Task: estimate the DFT-r2SCAN result for a bismuth atom occupying a titanium lattice site (Bi_Ti) in HfTiCN in I-4m2 (1 of 8 replaced).
Answer: substitutional energy 7.85 eV

Task: estimate the DFT-PBE result for a (1 1 0)-oriented surface of Al₃CuNiIr in P4mm (t_film = 6.3 Å).
Answer: electron work function 4.77 eV

Task: estimate the DFT-PBEsol result for neutral oxygen at an interstitial site (Oᵢ) in ZnSiN₂ in R3m (simulation box of 28 atoms).
Answer: largest atomic shift in the host crystal 0.380 angstrom

Q: What does DFT (LDA) give for a bromine atom occupying a sulfur lattice site (Br_S) (next to 2 Pt and 1 Sn) in PtSn₂S₂Se₄ in Cm (1 of 6 replaced) (remark: doubtful: it includes the strain energy of another functional's geometry)?
A: The substitutional energy is 0.06 eV.

Q: What does HSE06@PBE give for SbNbO₄ in Pmn2₁?
A: The theoretical VBM–CBM gap is 4.04 eV.
Experimentally, SbNbO4 (Pna21) has a band gap of 3.1 eV (powder, diffuse reflectance).

Task: estimate the DFT-r2SCAN result for P substituting for Te (3-fold site) in In3Te4 in R-3m (1 in 16) (remark: doubtful: it includes the strain energy of another functional's geometry).
Answer: substitutional energy 1.04 eV

Task: estimate the GFN1-xTB (tight binding) result for 4H-SiC in P63mc.
Answer: theoretical largest E_g near the Fermi energy 2.416 eV and theoretical HOMO-LUMO gap 2.416 eV
In experiments on it, the band gap is 3.2 eV (4H, 300 K).

Q: What does DFT-PBEsol give for a thin (010)-oriented layer of ordered Sn₀.₅Si₀.₅O₂ (t_film ≈ 9 Å, surface ∥ parent {100}_tet, S replacing the outermost O)?
A: The electron affinity is 4.34 eV.

Task: estimate the DFT-r2SCAN result for Mo₃S₄Se₂ in Cm (remark: doubtful).
Answer: conduction-band effective mass 0.60 m_e

Task: estimate the BLYP+D3(BJ) result for a (0 1 0)-oriented surface of AlGa₂As₃ in Imm2 (t_film = 18.3 Å).
Answer: ionization potential 4.78 eV

Task: estimate the PBE+rVV10L result for a phosphorus atom occupying a carbon lattice site (P_C) in 211 MAX phase AlV₂C (1 of 8 replaced).
Answer: D(E) averaged from about 0.4 eV below to about 0.4 eV above E_F 0.612 states/eV per atom

Task: estimate the r²SCAN+rVV10 result for an ultrathin sheet of BN in P-6m2 (layer number N = 1).
Answer: reciprocal of the direction-averaged inverse hole effective mass 0.652 m_e

Task: estimate the DFT-PBEsol result for a neutral missing gallium atom (V_Ga) in GaLiTe₂ in P-4m2 (simulation box of 32 atoms) (remark: doubtful: the moment doesn't fit the electron count, so bands are partly filled on this k-mesh).
Answer: total spin magnetic moment of the cell 1.929 μ_B and maximum site-projected spin moment 0.156 μ_B

Q: What does MACE-MPA-0 (machine-learned potential) give for a neutral missing zinc atom (V_Zn) in ZnBeO₂ in P3m1 (36-atom host supercell, chemical potentials taken from the elemental phases)?
A: The defect formation enthalpy ΔH_f is 3.95 eV.

Q: What does DFT-PBEsol give for a neutral indium-on-aluminum antisite (In_Al) (site 1 of 2) in Al₂InScN₄ in P2/m (32-atom host supercell, chemical potentials taken from the elemental phases)?
A: The defect formation enthalpy ΔH_f is 3.70 eV.

Q: What does DFT-r2SCAN give for scheelite-type ThGeO₄?
A: The mean atomic volume is 12.8 Å³ per atom.
Experiment gives ThGeO4 (I41/amd) a volume of 14.24 Å³/atom (diffraction).